Computed values

formula & space group & system & functional & remark & result & expt. \\
\hline
Mg7NiO8 & P4/mmm & In substituting for Mg (site 3 of 4), 1 in 28 & r2SCAN+rVV10 & - & total magnetic moment per cell 7 μB; largest atomic spin magnetic moment 1.501 μB & - \\
cubic perovskite SrFeO$_3$ & - & - & LDA+SOC & - & magnetic moment per atom 0.66 μB per atom & saturation moment per atom = 0.7 μB (in a saturating field, 4 K, pulsed-field magnetization along [111]) \\
orthorhombic intermetallic Pd$_8$InGa$_2$(001) slab & Immm & 6.1 Å thin film & HSEsol & - & WF 4.98 eV & - \\
tetragonal KMoPO$_5$Cl(100) slab & P4/nmm & 12.9 Å thin film & r2SCAN+rVV10 & - & E$_{vac}$ − E$_{CBM}$ 4.67 eV & - \\
monoclinic ordered GeS$_{0.25}$Se$_{0.75}$ & Pm & P$_{\mathrm{S}}$ center (site 1 of 2), 1/4 substitution & LDA & doubtful: it includes the strain energy of another functional's geometry & substitution energy E$_{sub}$ 1.54 eV & - \\
monoclinic ordered CdS$_{0.2}$Te$_{0.4}$Se$_{0.4}$ & Cm & - & PET-MAD-S 1.6 (machine-learned potential) & - & volume 24.6 Å³/atom & - \\
PtZnAg7 & Imm2 & - & r2SCAN+D3(BJ)+SOC & doubtful: it includes the strain energy of another functional's geometry & ΔE$_{mix}$ vs. I4/mmm PtZn$_8$ and I4/mmm PtAg$_8$ -6.598 meV per atom & - \\
intermetallic Fe$_3$Sn & - & (10$\bar{1}$0)-oriented film, approximately 9 Å thick, with Ga on the outermost Sn sites & PBEsol & - & magnetic moment per atom 1.64 μB per atom & - \\
tetragonal intermetallic TiAu$_8$ & I4/mmm & Pd$_{\mathrm{Au}}$ center (next to 11 Au and 1 Ti), 1/24 substitution & PBEsol & - & substitution energy E$_{sub}$ -0.39 eV & - \\
rhombohedral intermetallic Ta$_7$Ir$_6$(10$\bar{1}$1) slab & R$\bar{3}$m & 8.9 Å thin film & r2SCAN & - & nearest-neighbor distance averaged over all atoms 2.635 Å; z$_{max}$ − z$_{min}$ of the slab's atomic positions 8.245 Å; shortest nearest-neighbor distance 2.553 Å & - \\
K2AlH5 & P4/mmm & neutral H vacancy (1-fold site), 32-atom cell, from the pure elements & HSE06 & - & energy of formation 1.35 eV & - \\
trigonal niobium gallium fluoride NbGaF$_6$ & P312 & W$_{\mathrm{Nb}}$ center, 1/6 substitution & PBEsol & - & total magnetic moment per cell 1 μB & - \\